* zinc-blende CdSe [F-43m], +1.6% biaxial strain in the (110) plane: PBEsol calculated lowest direct band-gap energy E<sub>dir</sub> 0.360 eV [experimental value: unstrained CdSe (zincblende, F-43m): band gap = 1.7 eV (300 K)]
* tetragonal Pb<sub>2</sub>AlTaO<sub>6</sub> [#123], on the lattice of Pb2FeTaO6: PBEsol calculated lowest direct band-gap energy E<sub>dir</sub> 1.700 eV
* Os2Sb2TeS [P-1], -3.6% uniaxial strain along [010], other dimensions held: HSEsol calculated lowest direct band-gap energy E<sub>dir</sub> 1.415 eV
* monoclinic ordered Hf<sub>0.5</sub>Zr<sub>0.5</sub>O<sub>2</sub> [#14]: HSE06@PBE calculated lowest direct band-gap energy E<sub>dir</sub> 5.686 eV
* HfO2 [Pa-3]: PBEsol+U calculated lowest direct band-gap energy E<sub>dir</sub> 4.391 eV [experimental value: HfO2 (monoclinic, P21/c): smallest direct gap = 5.61 eV (powder, 300 K, diffuse reflectance)]
* trigonal Pb<sub>3</sub>SSe<sub>2</sub> [#164], +1.5% biaxial strain in the (0001) plane: PBEsol0 calculated lowest direct band-gap energy E<sub>dir</sub> 1.238 eV
* tetragonal Ba<sub>3</sub>GeTe<sub>4</sub> [#123]: r²SCAN calculated lowest direct band-gap energy E<sub>dir</sub> 1.362 eV
* monoclinic Pt<sub>2</sub>SnGeSe<sub>2</sub> [#4]: HSE06 calculated lowest direct band-gap energy E<sub>dir</sub> 1.161 eV
* triclinic C<sub>16</sub>H<sub>10</sub>HgN<sub>4</sub>O<sub>2</sub> [#2], at 1.5 GPa: HSE06+D3(BJ) calculated lowest direct band-gap energy E<sub>dir</sub> 2.493 eV
* monoclinic Te<sub>2</sub>AsPCl<sub>2</sub> [#8]: LDA calculated lowest direct band-gap energy E<sub>dir</sub> 0.699 eV
* SbS2 [C2/m]: vdW-DF2 calculated lowest direct band-gap energy E<sub>dir</sub> 0.957 eV
* high-pressure clinoenstatite (magnesium metasilicate) [#15], +5.4% shear strain between [001] and [010]: r²SCAN calculated lowest direct band-gap energy E<sub>dir</sub> 5.665 eV [experimental value: unstrained MgSiO3 (enstatite, Pbca): band gap = 8.8 eV (300 K, normal-incidence specular reflectance)]
* rhombohedral Ga<sub>2</sub>AlB<sub>2</sub>P<sub>5</sub> [#160]: SCAN calculated lowest direct band-gap energy E<sub>dir</sub> 1.110 eV
* monoclinic C<sub>6</sub>H<sub>10</sub>O<sub>6</sub> [#5], at 6 GPa: HSE06+D3(BJ) calculated lowest direct band-gap energy E<sub>dir</sub> 5.824 eV, directionally averaged hole effective mass (harmonic mean) 1.850 m_0
* rhombohedral H<sub>2</sub>TaNbO<sub>6</sub> [#146]: HSE06 calculated lowest direct band-gap energy E<sub>dir</sub> 4.423 eV
* triclinic Zn<sub>3</sub>CdGa<sub>2</sub>N<sub>2</sub>O<sub>4</sub> [#1], +0.75% uniaxial strain along [100]: vdW-DF2 calculated lowest direct band-gap energy E<sub>dir</sub> 0.931 eV